crystal & space group & case & method & remark & result & observed \\
\hline
HfZrO4 & Pc & -0.5% uniaxial strain along [001] & DFT-PBE & - & hole eff. mass (directional harmonic avg.) 1.786 m0; E$_{strain}$ 0.302 meV per atom; uniaxial tensile stress (negative in compression) -1.417 GPa & - \\
cubic indium monophosphide & F$\bar{4}$3m, No. 216 & - & PET-OMat-S (machine-learned potential) & - & mean atomic volume 26.5 Å³ per atom & volume = 25.03 Å³/atom (diffraction) \\
orthorhombic NiCo$_3$Si$_8$ & Cmmm, No. 65 & biaxially strained by +1.6% in the (010) plane & GFN1-xTB (tight binding) & - & E$_{strain}$ 2.686 meV per atom; mean in-plane normal stress in the tension-positive convention 2.016 GPa & - \\
kagome LuMn$_6$Sn$_6$ & P6/mmm, No. 191 & - & DFT-PBE & - & mean atomic volume 17.6 Å³ per atom & - \\
monoclinic ordered Zr$_{0.5}$Ti$_{0.5}$O$_2$ & C2/m, No. 12 & - & DFT-PBEsol & without LO-TO splitting & highest phonon wavenumber at q = 0 (without LO–TO splitting) 839 cm-1 & Zr0.5Ti0.5O2 (alloy, Pbcn): highest zone-centre phonon = 799 cm⁻¹ (Raman spectroscopy) \\
tetragonal Ti$_2$MoNi & P4/mmm, No. 123 & - & EAM (force field) & - & isotropic shear modulus μ (Hill approximation) 59.96 GPa; Hill Young's modulus E$_H$ 157.3 GPa; c$_{11}$ 199.7 GPa; c$_{12}$ 112.6 GPa; c$_{13}$ 117.7 GPa; c$_{33}$ 164.9 GPa & - \\
trigonal MgZn$_2$Te$_3$ & P3m1, No. 156 & biaxially strained by -0.8% in the (11$\bar{2}$0) plane & DFT-PBEsol & - & mean atomic volume 29.4 Å³ per atom & - \\
Zn3PAs & Cmme & - & DFT-PBE & - & heat of formation 0.01 eV/atom & - \\
cubic Mn$_3$SnC & Pm$\bar{3}$m, No. 221 & biaxially strained by +2% in the (001) plane & DFT (LDA) & - & net magnetic moment μ 0.67 Bohr magnetons per atom & unstrained Mn3SnC (cubic antiperovskite, Pm-3m): saturation moment per atom = 0.234 μB (powder, 5 K, SQUID magnetization) \\
orthorhombic MnFe$_2$Co$_2$ & Fmmm, No. 69 & - & DFT-PBE & - & density of states N(E) averaged over approximately E$_F$ ± 0.2 eV 1.373 states/eV per atom; spin polarization ratio near the Fermi energy -16.98 %; largest single-site spin moment (m$_{max}$) 2.325 μ_B & - \\
monoclinic In$_3$Al$_2$BN$_6$ & Cm, No. 8 & - & DFT-PBEsol & - & theoretical bandgap energy 0.96 eV & - \\
Pd6AlBBi & P-6 & -3.6% uniaxial strain along [0001], other dimensions held & DFT-r2SCAN & - & mean nearest-neighbor separation 2.389 Å; min. Pd–1NN distance 2.208 Å; distance from palladium to the furthest atom in its first coordination sphere 2.470 Å & - \\
TiS$_2$ (titanium disulphide) & - & sheet & DFT-PBEsol & - & mean nearest-neighbor separation 2.402 Å; thickness t measured between outermost atomic centres 2.850 Å; cell parameter a 3.350 Å; mean Ti-site bond distance (CN = 6) 2.402 Å & - \\
trigonal Zn$_3$S$_2$Se & P3m1, No. 156 & biaxially strained by +1.2% in the (11$\bar{2}$0) plane & DFT-PBE & doubtful & static dielectric constant 10.2 & - \\
rhombohedral In$_4$Ga$_3$As$_7$ & R3m, No. 160 & 14% unlike-species pairs, R3m ordering & DFT-PBE & - & total energy with respect to the R3m configuration with 29% unlike-atom pairs -0.475 meV per atom & - \\
W6C5 & C2/m & - & DFT-PBE & - & heat of formation 0.07 eV/atom & - \\